Calculated properties

## OsAgS3 [R3c]
revPBE results
computed VBM–CBM gap: 0.00 eV

## ringwoodite (Mg2SiO4)
DFT-PBE results
computed VBM–CBM gap: 5.04 eV
experimental value: Mg2SiO4 (forsterite, Pnma): band gap 8.7 eV (300 K, normal-incidence specular reflectance)

## In2AlGaO6 [R3, no. 146], (0001) biaxial strain, ε = -2%
HSE06@PBE results
computed VBM–CBM gap: 3.97 eV

## HfSSe [P3m1]
B3PW91 results
computed VBM–CBM gap: 1.81 eV

## CaV2O6 [C2/m, no. 12], at a pressure of 6 GPa
HSEsol results
computed VBM–CBM gap: 3.80 eV

## NbW2MoSe8 [Pmm2, no. 25], +2% axial strain along [001] at fixed cross-section
DFT (LDA) results
computed VBM–CBM gap: 0.00 eV

## ZrS2 [P42/nmc, no. 137]
GW (G0W0 from PBEsol) results
computed VBM–CBM gap: 1.51 eV
experimental value: ZrS2 (P-3m1): band gap 1.82 eV

## ZnSnN2 [P3m1, no. 156]
DFT-HSE06 results
computed VBM–CBM gap: 0.00 eV

## GeSi5N8 [I-4, no. 82]
PBE0@PBE results
computed VBM–CBM gap: 5.89 eV

## SrTiO3 [Amm2, no. 38], +2% biaxial strain parallel to (010), zero out-of-plane strain
GW (G0W0 from PBEsol) results
computed VBM–CBM gap: 3.84 eV
experimental value: unstrained SrTiO3 (perovskite, Pm-3m): band gap 3.3 eV

## Li8HfO6 [R-3, no. 148], (0001) biaxial strain, ε = +1.6%
HSE06@PBE results
computed VBM–CBM gap: 7.18 eV

## RbLiF2 [C2/c, no. 15]
HSE06@PBE results
computed VBM–CBM gap: 8.64 eV

## MoWO6 [P4mm, no. 99], +2.25% biaxial strain parallel to (001), zero out-of-plane strain
DFT-PBEsol results
remark: doubtful: the gap is so narrow that the bands may be crossed or inverted
computed VBM–CBM gap: 0.11 eV

## InAlP2 [P3m1, no. 156], (0001) biaxial strain, ε = -0.5%
HSE06@PBE results
computed VBM–CBM gap: 2.05 eV
experimental value: In0.5Al0.5P (zincblende random alloy, F-43m): smallest direct gap 2.6 eV (film, low-temperature optical absorption)

## W2Mo5 [C2/m, no. 12], uniaxial strain ∥ [001]: -1%
optB88-vdW results
computed VBM–CBM gap: 0.00 eV

## 1T-Li2MnO2, uniaxial strain ∥ [0001]: +1.5%
SCAN results
computed VBM–CBM gap: 2.19 eV